DFT results

Mg3Sn in Pm-3m, (111) surface, 12.8 Å film | DFT-LDA | work function 3.8 eV
C11b molybdenum disilicide, (110) slab, 6.8 Å thick layer | GGA-PBEsol | work function 4.3 eV; vs experimental value: MoSi2 (I4/mmm): work function 4.73 eV
ScSbSe2Te in R3m, No. 160, 2D sheet, 2-layer | DFT-LDA (remark: doubtful) | work function 4.0 eV
ordered W0.5Mo0.5Te2, 2D sheet | GGA-PBE | work function 4.4 eV
SbVSe4 in P2/m, No. 10, 2D sheet, 2-layer | DFT-LDA (remark: doubtful) | work function 5.4 eV
TiNiSi-type CoMnSi, (100) slab, 11.4 Å thick layer | GGA-PBE | work function 4.1 eV
NbSe2 in P63/mmc, sheet, 5 layers | GGA-PBEsol | work function 5.6 eV; vs experimental value: NbSe2 (P63/mmc): work function 5.9 eV
hcp iron in P63/mmc, No. 194, (0001) slab, 9.6 Å thick layer | GGA-PBE (remark: doubtful) | work function 5.2 eV; vs experimental value: Fe (Im-3m): work function 4.62 eV